Experiment gives HfNiSn (F-43m) at ambient pressure a volume of 18.77 Å³/atom (diffraction).
Q: What does r2SCAN give for half-Heusler HfNiSn (at a pressure of 4 GPa)?
A: The mean atomic volume is 18.1 Å³ per atom.

Experiment gives Ga2O3 (C2/m) a volume of 10.44 Å³/atom (273 K, diffraction).
Q: What does PBE give for alpha-Ga2O3 (R-3c)?
A: The mean atomic volume is 10.3 Å³ per atom.

Task: estimate the GFN1-xTB (tight binding) result for zinc-blende AlP (F-43m) (+1.5% biaxial strain in the (001) plane).
Answer: mean atomic volume 21.8 Å³ per atom

Task: estimate the PBEsol result for cubic NaLiSe (#216).
Answer: mean atomic volume 22.2 Å³ per atom

Experiment gives Mg2Pb (Fm-3m) a volume of 26.38 Å³/atom (293 K, diffraction).
Task: estimate the TPSS result for antifluorite Mg2Pb.
Answer: mean atomic volume 27.1 Å³ per atom

Task: estimate the PBEsol result for hexagonal WNbAlC (#187).
Answer: mean atomic volume 13.7 Å³ per atom

Measurements on GaN (P63mc) find a volume of 11.52 Å³/atom (diffraction).
Task: estimate the LAK result for zincblende GaN.
Answer: mean atomic volume 11.8 Å³ per atom

Experiment gives Ag3In (Pm-3m) at ambient pressure a volume of 17.79 Å³/atom (diffraction).
Q: What does PET-OMAD-S (machine-learned potential) give for α′-Ag3In (#221) (at a pressure of 7.5 GPa)?
A: The mean atomic volume is 16.6 Å³ per atom.

Measurements on HfRu (Pm-3m) find a volume of 16.77 Å³/atom (diffraction).
Task: estimate the optB88-vdW result for B2 HfRu.
Answer: mean atomic volume 16.9 Å³ per atom

Experimentally, CaSi (Cmcm) has a volume of 24.22 Å³/atom (diffraction).
Q: What does r2SCAN give for CrB-type CaSi?
A: The mean atomic volume is 23.7 Å³ per atom.

Experiment gives NbAs (I41md) a volume of 17.39 Å³/atom (diffraction).
Q: What does PET-OMAD-S (machine-learned potential) give for NbAs (I41md)?
A: The mean atomic volume is 17.2 Å³ per atom.

Task: estimate the PBEsol result for YAlN2 (P3m1) (+1.5% biaxial strain in the (0001) plane).
Answer: mean atomic volume 14.3 Å³ per atom

When CdSe (P63mc) is measured, the volume is 28.05 Å³/atom (diffraction).
Task: estimate the LDA result for zincblende CdSe (#216).
Answer: mean atomic volume 26.9 Å³ per atom

Q: What does r2SCAN+D4 give for orthorhombic InAlPAs (#25) (-1% equibiaxial strain in (001))?
A: The mean atomic volume is 23.7 Å³ per atom.

When TiH2 (Fm-3m) at ambient pressure is measured, the volume is 7.25 Å³/atom (diffraction).
Q: What does MACE-MPA-0 (machine-learned potential) give for fluorite-type TiH2 (at a pressure of 3 GPa)?
A: The mean atomic volume is 7.0 Å³ per atom.

When unstrained Ti (P63/mmc) is measured, the volume is 17.66 Å³/atom (diffraction).
Q: What does PBEsol give for omega-phase Ti (-1% equibiaxial strain in (0001))?
A: The mean atomic volume is 16.2 Å³ per atom.

Task: estimate the PBEsol result for CdZnS2 (P3m1).
Answer: mean atomic volume 22.0 Å³ per atom

Measurements on AgBr (Fm-3m) find a volume of 24.07 Å³/atom (diffraction).
Task: estimate the PBEsol result for rock-salt AgBr (Fm-3m).
Answer: mean atomic volume 22.8 Å³ per atom

Task: estimate the PBEsol result for B2NAs (P-4m2) (+1% biaxial strain in the (001) plane).
Answer: mean atomic volume 9.6 Å³ per atom

In experiments on unstrained C (Fd-3m), the volume is 5.67 Å³/atom (313 K, diffraction).
Q: What does r2SCAN give for cubic C (#227) (-0.8% equibiaxial strain in (001))?
A: The mean atomic volume is 5.6 Å³ per atom.

Q: What does PBEsol give for rhombohedral InAlN2 (#160) (+0.8% equibiaxial strain in (0001))?
A: The mean atomic volume is 13.0 Å³ per atom.

In experiments on SrClF (P4/nmm), the volume is 19.74 Å³/atom (diffraction).
Q: What does PBEsol give for cubic SrClF (#216)?
A: The mean atomic volume is 22.4 Å³ per atom.

Q: What does r2SCAN give for TiNbC2 (P4/mmm)?
A: The mean atomic volume is 10.7 Å³ per atom.

Task: estimate the PBE result for HfNiSi (F-43m) (at 2 GPa).
Answer: mean atomic volume 16.1 Å³ per atom

In experiments on NiSb (P63/mmc) at ambient pressure, the volume is 17.22 Å³/atom (diffraction).
Task: estimate the PBEsol result for breithauptite (NiSb) (at a pressure of 15 GPa).
Answer: mean atomic volume 15.3 Å³ per atom

Experimentally, Mo (Im-3m) at ambient pressure has a volume of 15.59 Å³/atom (diffraction).
Q: What does r2SCAN give for Mo (at a pressure of 2.5 GPa)?
A: The mean atomic volume is 15.5 Å³ per atom.

As measured, YRh2Ge2 (I4/mmm) has a volume of 17.18 Å³/atom (diffraction).
Task: estimate the PET-MAD-S 1.6 (machine-learned potential) result for tetragonal YRh2Ge2 (#139).
Answer: mean atomic volume 17.4 Å³ per atom

In experiments on unstrained TiN (Fm-3m), the volume is 9.49 Å³/atom (diffraction).
Task: estimate the GFN1-xTB (tight binding) result for TiN (ε_[111] = -1%, uniaxial).
Answer: mean atomic volume 9.1 Å³ per atom

Q: What does GFN1-xTB (tight binding) give for CuAu-ordered Ga2PAs (#115) (-3% equibiaxial strain in (001))?
A: The mean atomic volume is 22.4 Å³ per atom.

Q: What does PBEsol give for orthorhombic PtCu3 (#47)?
A: The mean atomic volume is 12.4 Å³ per atom.

Experiment gives NaNO3 (R-3c) at ambient pressure a volume of 12.69 Å³/atom (diffraction).
Task: estimate the MACE-MPA-0 (machine-learned potential) result for nitratine (NaNO3) (R-3c) (at 2.5 GPa).
Answer: mean atomic volume 12.2 Å³ per atom

Task: estimate the PBE result for trigonal AlBNP (#156) (ε_[11-20] = +0.5%, uniaxial).
Answer: mean atomic volume 11.7 Å³ per atom